crystal, symmetry, system, method, remark, result, lab value
Zr3Te2S, R32, -, r²SCAN, -, V/N 22 Å^3/atom, -
Mg4O8SnZr, #10, "Bi dopant on a Mg site (site 2 of 2), 25% Bi-doped", HSE06, doubtful, calculated largest spacing between adjacent energy levels near the Fermi level 0.542 eV; net spin magnetic moment per cell 0.069 μB; maximum local spin moment 0.019 μB, -
ReSTe, #119, "neutral missing Re atom, 24-site supercell, all Δμ = 0 relative to the elemental phases", PET-OMat-S (machine-learned potential), -, formation energy 2.5 eV, -
N5Sc4Y, #166, "C dopant on a N site (site 1 of 3), site fraction 1/15", PBEsol, -, substitution energy E_sub 4.3 eV, -
rock-salt cadmium monoxide, -, -, PBEsol, doubtful, DOS within ~0.4 eV of E_F 0.046 states/eV per atom, -
palladium diselenide, #205, "P dopant on a Se site, site fraction 1/16", PBE, -, length of lattice vector a 6.239 Å; mean dopant-site bond length (CN = 4) 2.419 Å; change in average atomic volume -1.370 %, -
MgZn2O3, R3, "neutral O vacancy (site 1 of 4), 24-atom cell", PBE+D3(BJ), -, calculated largest spacing between adjacent energy levels near the Fermi level 1.584 eV; calculated gap between the highest occupied and lowest unoccupied levels 1.584 eV, "MgZn2O3 (alloy, P63mc): band gap 3.99 eV (film, optical transmission)"
Mo3S4Te4W, #156, -, rVV10, -, length of lattice vector a 3.402 Å; c lattice constant 26.63 Å, -
O3S2Sc4Se, #5, -, PBE, -, K_0 109 GPa, -
metallic silver, -, "(1 1 1) surface plane, slab thickness = 16.8 Å", PBE, -, DOS within ~0.2 eV of E_F 0.287 states/eV per atom, -
TaVN2, Imm2, "(100) surface, 8.5 Å film", r²SCAN, doubtful: it includes the strain energy of another functional's geometry, γ_surf 3.5 J/m2, -
ordered Hf0.5Zr0.5N, #2, -, PBE, -, DOS within ~0.4 eV of E_F 0.326 states/eV per atom, -